Simulation summary

crystal, space group, system, measured, theory, remark, result
tetragonal nickel boride Ni₂B, I4/mcm, -, volume = 8.82 Å³/atom (diffraction), PET-OMAD-S (machine-learned potential), -, volume 8.5 Å³/atom
cubic SrCa₃Po₄, Pm3̄m, -, -, TASK, -, electron effective mass 0.38 m_e
monoclinic hafnium zirconium tin sulfide HfZrSn₂S₈, C2/m, +1.2% (001) biaxial strain, -, DFT (PBEsol), -, volume 23.4 Å³/atom
trigonal barium niobium titanium oxide Ba₃Nb₂TiO₉, P3̄m1, -, -, GAM, -, formation energy -2.52 eV/atom
trigonal zinc nitride Zn₃N₂, P3̄m1, -, -, r2SCAN meta-GGA, -, reflectance at 589 nm 24.99 %; refractive index at 589 nm 2.914; extinction coefficient at 589 nm 0.470; refractive index at 193 nm 2.079; extinction coefficient at 193 nm 1.351
rhombohedral magnesium scandium telluride MgSc₂Te₄, R3̄m, -, -, PET-MAD-S 1.6+D3(BJ) (machine-learned potential), -, elastic constant C44 13.80 GPa; Poisson's ratio (Hill average) 0.243; longitudinal speed of sound in a polycrystal 3.373 km/s; transverse speed of sound in a polycrystal 1.965 km/s; elastic Debye temperature 211.8 K
trigonal calcium europium aluminum germanide CaEu₂Al₆Ge₆, P3̄1m, -4.5% (0001) biaxial strain, -, DFT (PBEsol), -, lattice constant a 6.942 Å; lattice constant c 7.205 Å; density 5.201 g/cm³; mean distance to the nearest neighbour 2.564 Å; shortest distance from Al to its first shell of neighbours 2.461 Å; longest distance from Al to its first shell of neighbours 2.627 Å
CdI2-type VTe₂, -, ↑↓↑↓ spin stacking of (0001) planes, VTe2 (C2/m): volume = 24.47 Å³/atom (diffraction), rev-vdW-DF2, -, volume 24.8 Å³/atom
CdRuNi2C, P4/mmm, +1.5% uniaxial strain along [100], -, r2SCAN+rVV10, -, volume 12.0 Å³/atom
orthorhombic Hf₃Pb₃C₄Ge₂, Pmm2, -, -, PET-OMAD-S (machine-learned potential), -, volume 20.3 Å³/atom
trigonal lithium samarium palladium phosphide LiSmPd₂P₂, P3̄m1, -, -, PET-OMat-S (machine-learned potential), -, bulk modulus 110 GPa
trigonal Cu₂SnBi intermetallic, P3̄m1, P3̄m1 atomic arrangement with 25% mixed pairs, -, N12, doubtful: it includes the strain energy of another functional's geometry, formation energy 0.01 eV/atom
trigonal titanium vanadium sulfide TiVS₂, P312, -, -, DFT-LDA, doubtful: it includes the strain energy of another functional's geometry, energy relative to the P-31m order -4.758 meV/atom
IrPtPd4Au2, I4/mmm, -, -, vdW-DF-cx, "doubtful: the average over energy may be far from the value at the Fermi level itself, and can even change the other way", density of states within about 0.2 eV of the Fermi level 1.317 states/eV per atom
rhombohedral Mg₄RhCd₂Ag intermetallic, R3̄m, -, -, SCAN+rVV10, -, density of states within about 0.2 eV of the Fermi level 0.320 states/eV per atom
trigonal titanium cobalt silicide TiCo₂Si₆, P3̄m1, -1% (112̄0) biaxial strain, -, BLYP, -, density of states within about 0.2 eV of the Fermi level 0.369 states/eV per atom